1. monoclinic K₂SnCl₆ in P2₁/c: r2SCAN atomic volume 28.3 Å³/atom [lab value: K2SnCl6 (P4/mnc): volume = 27.61 Å³/atom (diffraction)]
2. orthorhombic La₂AgGe₃Si₃ in Amm2: PBEsol cell parameter a 4.168 angstrom, lattice parameter b 4.035 angstrom, unit cell dimension c 22.44 angstrom, ρ_calc 6.052 g/cc, average nearest-neighbor distance 2.580 angstrom
3. AgFeMn2O6 in R3: r2SCAN largest single-site spin moment (m_max) 3.701 Bohr magnetons
4. tetragonal ordered In₀.₅Ga₀.₅P in P4̄m2, in the InGaAs₂ lattice: HSEsol calculated direct band gap 0.999 eV [lab value: unstrained In0.5Ga0.5P (alloy, F-43m): band gap = 1.9 eV (295 K)]
5. tetragonal La₂RuVO₆ in P4/mmm: PBE+U DOS within ~0.2 eV of E_F 0.381 states/eV per atom, spin polarisation in the vicinity of the Fermi level 68.15 %, largest single-site spin moment (m_max) 1.537 Bohr magnetons
6. monoclinic Co₂PtNiSi₄ in Pm: WC (remark: doubtful: it includes the strain energy of another functional's geometry) heat of formation -0.63 eV/atom
7. rhombohedral NiCO₃ in R3̄c, uniaxially strained by +2% along [112̄0], zero transverse strain: r2SCAN net magnetic moment μ 0.00 μB/atom
8. rhombohedral ordered Sn₀.₃Ge₀.₆Si₀.₁ in R3m, biaxially strained by -1% in the (0001) plane: MACE-MPA-0 (machine-learned potential) atomic volume 26.1 Å³/atom
9. cubic ordered Sn₀.₂₅Si₀.₇₅C in P4̄3m, +0.5% axial strain in the [111] direction: GFN1-xTB (tight binding) lowest Γ-point phonon frequency excluding acoustic modes (imaginary reported as negative) 188.5 cm⁻¹
10. monoclinic SnPtS₂Se₂ in Pm, +2.4% axial strain in the [010] direction: PBE+D3(BJ) cell parameter a 6.383 angstrom, lattice parameter b 3.798 angstrom, unit cell dimension c 10.61 angstrom, ρ_calc 6.918 g/cc, average nearest-neighbor distance 2.537 angstrom, minimum distance from S to its nearest neighbors 2.428 angstrom
11. monoclinic GeSi₂N₄ in Pm, +4.5% shear, axes [010] and [100]: MACE-MPA-0 (machine-learned potential) strain energy E_s 6.191 meV per atom, shear component of the stress tensor 3.911 GPa
12. rhombohedral NaLiNb₂O₆ in R3, -3% axial strain in the [0001] direction: PBE (remark: doubtful) conduction-band effective mass 1.48 m_e
13. rhombohedral MgAl₂N₂ in R3̄m: MACE-MPA-0 (machine-learned potential) elastic stiffness coefficient c44 34.94 GPa, ν (Hill average) 0.296, longitudinal wave velocity of the polycrystalline aggregate 9.022 km s⁻¹, polycrystalline transverse sound velocity 4.853 km s⁻¹, Debye temperature (elastic) 720.1 K
14. tetragonal ordered Ti₀.₅Zr₀.₅O₂ in I4₁/a: MACE-MPA-0+D3(BJ) (machine-learned potential) heat of formation -3.39 eV/atom [lab value: ZrTiO4 (Pbcn): formation enthalpy = -2024.1 kJ/mol (298 K)]
15. Ge2Ga2Te5 in P-3m1, -2.4% biaxial strain in the (0001) plane: rev-vdW-DF2 cell parameter a 4.023 angstrom, unit cell dimension c 17.02 angstrom, ρ_calc 6.422 g/cc, average nearest-neighbor distance 2.815 angstrom, minimum distance from Te to its nearest neighbors 2.717 angstrom, longest Te bond length in the first coordination shell 3.071 angstrom
16. trigonal Hf₂N₂S in P3̄m1: HSE06 calculated direct band gap 2.798 eV
17. Ge2Si3C5 in P3m1, +1.5% biaxial strain in the (0001) plane: GFN1-xTB (tight binding) atomic volume 12.0 Å³/atom
18. orthorhombic PbSi₃CGe₃ in Pmm2, biaxially strained by +2% in the (100) plane: LDA DOS within ~0.2 eV of E_F 0.211 states/eV per atom
19. Pt3Pd2Ni3Si4 in Pm: MACE-MPA-0 (machine-learned potential) atomic volume 13.4 Å³/atom
20. cubic In₂Pb in Fd3̄m: PET-OMat-S (machine-learned potential) atomic volume 29.5 Å³/atom
21. Sr2SnZrO6 in Fm-3m: SCAN conduction-band effective mass 0.38 m_e
22. wurtzite InN in P6₃mc, -3% biaxial (101̄0) strain at constant perpendicular cell length: PBE lowest Γ-point phonon frequency excluding acoustic modes (imaginary reported as negative) 78.31 cm⁻¹
23. monoclinic MnI₂O₆ in P2₁: r2SCAN net magnetic moment μ 0.00 μB/atom
24. cubic Sr₂RuSnO₆ in Fm3̄m: MACE-MPA-0 (machine-learned potential) heat of formation -2.07 eV/atom
25. Rh in Fm-3m: LDA ρ_calc 12.89 g/cc, average nearest-neighbor distance 2.657 angstrom, cell parameter a 3.757 angstrom, average Rh-site bond length (12 nearest neighbors) 2.657 angstrom [lab value: density = 12.41 g/cm³ (ccp, 293 K), a = 3.8 Å (fcc)]
26. SbB2As3 in P-6m2, -2% biaxial strain in the (0001) plane: PBE+D3(BJ) cell parameter a 3.373 angstrom, unit cell dimension c 24.11 angstrom, ρ_calc 5.148 g/cc, relative change in the (0001) interplanar spacing -0.807 %
27. orthorhombic CoRu₂Si₆ in Immm: PBE DOS within ~0.2 eV of E_F 0.340 states/eV per atom
28. trigonal Sn₆S₅Se in P3̄m1: HSE06@PBE calculated direct band gap 0.197 eV
29. cubic ordered Sc₀.₇₅Al₀.₂₅N in Pm3̄m: PBE heat of formation -1.62 eV/atom
30. trigonal Sn₃STe₂ in P3m1, P3m1 ordered phase, 17% dissimilar pairs: r2SCAN DOS within ~0.4 eV of E_F 0.063 states/eV per atom
31. orthorhombic HfGeTi₂Se₈ in Pmm2: PBE (remark: doubtful: it includes the strain energy of another functional's geometry) heat of formation -0.82 eV/atom
32. InGa2Al2N5 in R3m, -2.4% biaxial strain in the (11-20) plane: rSCAN calculated E_g 1.44 eV